At the r2SCAN level, trigonal In6PAs5 (space group P3m1) (remark: without LO-TO splitting) shows a highest Γ-point phonon frequency of 316 1/cm.

At the PET-OMat-S (machine-learned potential) level, hexagonal Co3Ti3Ge2Si (space group P-6) ((10-10) plane strained biaxially by +1.5%) shows a volume per atom of 13.7 A^3/atom.

At the PBE level, L12 PdNi3 shows a net spin moment of 0.60 μB per atom. In the lab, Ni0.75Pd0.25 (alloy, Fm-3m) shows a saturation moment per atom of 0.59 μB.

At the GFN1-xTB (tight binding) level, titania-II (space group Pbcn) (uniaxial strain ε = +1.6% along [001]) shows a computed energy band gap of 1.99 eV. When TiO2 (Pbcn) is measured, the band gap is 3.18 eV (powder, nanostructure, valence-loss EELS and UV-VIS diffuse reflectance).

At the PBEsol level, monoclinic TaAl intermetallic (space group C2/m) shows a cell parameter a of 10.69 Å, a cell parameter along the b axis of 2.815 Å, a c of 5.002 Å, a density ρ of 10.38 g/cm³, an average distance from each atom to its closest neighbor of 2.792 Å and a lattice parameter β (conventional cell) of 117.9 °.

At the PBEsol level, Co3Au3Sn2 (space group R-3m) shows a net spin moment of 0.44 μB per atom.

According to r2SCAN+rVV10, monoclinic Ni4SiGe3 (space group Pm) has a D(E) averaged from about 0.2 eV below to about 0.2 eV above E_F of 0.264 states/eV per atom.

At the PET-OMat-S (machine-learned potential) level, NiB (space group P63/mmc) (+3% biaxial strain in the (0001) plane) shows a volume per atom of 8.8 A^3/atom. As measured, unstrained NiB (Cmcm) has a volume of 8.02 Å³/atom (diffraction).

According to PBE+D3(BJ), rhombohedral Hg2PCl (space group R3m) has a volume per atom of 28.5 A^3/atom.

According to MACE-MPA-0 (machine-learned potential), hexagonal niobium cadmium aluminum carbide (Nb4CdAlC2) (space group P-6m2) has a volume per atom of 15.5 A^3/atom.

At the PBE level, tetragonal LaAlO3 (lanthanum aluminum oxide) (space group I4/mcm) shows a volume per atom of 11.1 A^3/atom. In experiments on LaAlO3 (Pm-3m), the volume is 11.11 Å³/atom (diffraction).

According to PBE+U, orthorhombic EuNi2Al3 intermetallic (space group Cmcm) has a volume per atom of 17.2 A^3/atom.

According to PBEsol, trigonal gallium aluminum arsenide (GaAl5As6) (space group P3m1) has a formation enthalpy of -0.41 eV/atom.

At the GW (G0W0@PBE) level, WMoTe4 (space group P-6m2) (+3% biaxial strain in the (0001) plane, other dimensions held) shows a computed energy band gap of 0.89 eV.

According to GFN1-xTB (tight binding), trigonal As2AlB3N6 (space group P3m1) (at 4 GPa) has a volume per atom of 9.9 A^3/atom.

According to PET-MAD-S 1.6+D3(BJ) (machine-learned potential), hexagonal La2SSe2 (space group P-6m2) ((10-10) biaxial strain, ε_∥ = +2.4%, ε_⊥ = 0) has an E_strained − E_unstrained of 12.04 meV per atom and a mean in-plane stress (negative in compression) of 2.276 GPa.

At the HSE06 level, calcite-type ferrous carbonate shows a net spin moment of 0.80 μB per atom.

At the SCAN level, trigonal scandium indium aluminum nitride (Sc3InAl2N6) (space group P3m1) (at 6 GPa) shows a computed direct band gap of 1.749 eV.

According to MACE-MPA-0 (machine-learned potential), monoclinic hafnium niobium nickel silicide (Hf2NbNiSi4) (space group Pm) (remark: without LO-TO splitting) has a highest Γ-point phonon frequency of 416 1/cm.

According to MACE-MPA-0 (machine-learned potential), trigonal vanadium niobium carbide (V2NbC3) (space group P-3m1) has a formation enthalpy of -0.44 eV/atom.

According to PBE, trigonal cadmium zinc oxide (CdZn5O6) (space group P3m1) ((0001) plane strained biaxially by +0.5%) has a lattice strain perpendicular to the (0001) planes of -0.446 %.

At the PBE level, orthorhombic magnesium zinc oxide (MgZn6O7) (space group Imm2) ((001) plane strained biaxially by +3%) shows a hole effective mass (harmonic mean over directions) of 0.503 m0, an E_strained − E_unstrained of 6.383 meV per atom and a mean in-plane stress (negative in compression) of 2.702 GPa.

At the MACE-MPA-0 (machine-learned potential) level, Mg4MnO5 (space group R-3m) (-1.6% uniaxial strain along [0001]) shows an E_strained − E_unstrained of 2.187 meV per atom and a uniaxial stress (+ tensile, − compressive) of -4.310 GPa.

According to HSE06@PBE, cubic bismuth gallium oxide (BiGaO3) (space group Pm-3m) has a computed energy band gap of 2.74 eV.